Experiment gives Ca3SiO (Pnma) a band gap of 0.87 eV (powder, diffuse reflectance). Ca3SiO in Pm-3m was studied in HSE06, where its computed band gap E_g equals 0.5 eV.

Within PBEsol, Ti4AuAsC2 in P-6m2 (on the lattice of Ti4AuAsN2) is found to have an electronic density of states near the Fermi level (within about 0.2 eV) of 0.698 states/eV per atom.

Within GFN1-xTB (tight binding), hcp Ru (remark: without LO-TO splitting) is found to have a top zone-centre optical mode of 197 1/cm.

tetragonal Li₂CuCl₃ in I4/mmm was studied in PBEsol (remark: without LO-TO splitting), where its top zone-centre optical mode equals 270 1/cm.

triclinic C₁₈H₁₄O₂S₂ in P1̄ was studied in HSEsol, where its computed band gap E_g equals 1.3 eV.

Within HSE06+D3(BJ), monoclinic C₂₈H₁₄O₆ in P2₁/c is found to have a computed band gap E_g of 1.0 eV.

hexagonal ScRhGe in P6̄2m (under uniaxial strain of -1.6% in the [112̄0] direction) was studied in PBEsol, where its computed band gap E_g equals 0.0 eV.

Within r2SCAN, orthorhombic Li₅AgCu in Imm2 is found to have a volume per atom of 16 Å^3/atom.

trigonal Ti₉Hg₃CN₂ in P3̄m1 (in the Ti₉Zn₃CN₂ lattice) was studied in HSE06, where its computed band gap E_g equals 0.0 eV.

TiInSn in Cmcm (on the lattice of ZrInSn) was studied in PBEsol+DMFT, where its highest long-lived on-site d-electron moment in the paramagnetic (PM) phase equals 0.297 Bohr magnetons, its max. d-shell μ_inst equals 1.718 Bohr magnetons and its quasiparticle mass enhancement 1/Z equals 1.276.

L12 TiAl₃ (under uniaxial strain of -3% in the [110] direction) was studied in revTPSS, where its volume per atom equals 15 Å^3/atom.

monoclinic Pd₇Al₃ in C2/m ((010) biaxial strain, ε = -0.8%) was studied in SevenNet-l3i5 (machine-learned potential), where its volume per atom equals 15 Å^3/atom.

Within HSE06, rhombohedral CuNi₂IO₆ in R3 (remark: doubtful: it includes the strain energy of another functional's geometry) is found to have a formation energy per atom of -0.7 eV per atom.

orthorhombic Al₂NbW₅ in Cmmm was studied in r2SCAN, where its Debye characteristic temperature from elastic data equals 336.3 K.

Within PBEsol, layered perovskite Sr₂Nb₂O₇ in Cmc2₁ ((001) biaxial strain, ε = -1.5%) (remark: doubtful) is found to have a hole effective mass (harmonic mean over directions) of 1.999 m₀.

Within MACE-MPA-0 (machine-learned potential), tetragonal Sc₂FeCo in P4/mmm (remark: without LO-TO splitting) is found to have a top zone-centre optical mode of 221 1/cm.

tetragonal PrAgAl₃ in I4mm was studied in PET-OMat-S (machine-learned potential), where its formation energy per atom equals -0.4 eV per atom.

Within PBEsol, cubic VRu₂Ga in Pm3̄m is found to have a formation energy per atom of -0.4 eV per atom.

Within Stillinger-Weber (force field), hexagonal Hg₃S₂Te in P6₃mc is found to have a volume per atom of 28 Å^3/atom.

Within r²SCAN+D3(BJ)-ATM, ilmenite CdSnO3 in R-3 (-1.2% uniaxial strain along [1-100]) (remark: doubtful) is found to have a hole effective mass (harmonic mean over directions) of 2.613 m₀.

tetragonal ordered Cs₀.₅K₀.₅TlSe₂ in I4 was studied in HSE06, where its computed band gap E_g equals 2.0 eV.

Within PBEsol, tetragonal CrNi₂Ga in P4/mmm (remark: without LO-TO splitting) is found to have a top zone-centre optical mode of 287 1/cm.

Within WC, tetragonal ZrIr₂Co in P4/mmm ((100) biaxial strain, ε = -2.4%) (remark: doubtful: the average over energy may be far from the value at the Fermi level itself, and can even change the other way) is found to have an electronic density of states near the Fermi level (within about 0.2 eV) of 0.895 states/eV per atom.

orthorhombic BaSr₃O₃ in Imm2 was studied in SevenNet-l3i5 (machine-learned potential), where its formation energy per atom equals -2.1 eV per atom.

Within PBEsol, tetragonal CaSnO₃ in P4/mbm (in the CaZrO₃ lattice) is found to have a hole effective mass (harmonic mean over directions) of 1.013 m₀ and a median of the optical transition energies of 7.621 eV.

Experimentally, TiO2 (anatase, I41/amd) at ambient pressure has a smallest direct gap of 3.98 eV (experiment quoted from earlier work). hexagonal TiO₂ in P6₃/mmc (pressurized to 4 GPa) was studied in GFN1-xTB (tight binding), where its computed minimum direct band gap equals 3.263 eV.

Within vdW-DF2, tetragonal MnRh₂Cd₄ in P4/mmm (remark: doubtful: it includes the strain energy of another functional's geometry) is found to have a formation energy per atom of 0.0 eV per atom.

C11H20As2O3 in P1 was studied in LDA (remark: doubtful: it includes the strain energy of another functional's geometry), where its formation energy per atom equals -0.3 eV per atom.

Within optB88-vdW, orthorhombic CaMgO₂ in Pmmn is found to have a volume per atom of 12 Å^3/atom.

triclinic InTeO₃H in P1̄ was studied in r2SCAN, where its strong-absorption edge at α = 10 × 10⁴ cm⁻¹ equals 3.610 eV, its reflectivity R(λ = 589 nm) equals 14.55 %, its n(589 nm) equals 2.233, its optical constant k at λ = 589 nm equals 0.001, its n(193 nm) equals 2.103 and its optical constant k at λ = 193 nm equals 1.311.

tetragonal ZrNiCuSi₂ in I4̄m2 was studied in AM05, where its volume per atom equals 14 Å^3/atom.

Within r2SCAN, monoclinic V₅Al in C2/m is found to have a volume per atom of 14 Å^3/atom.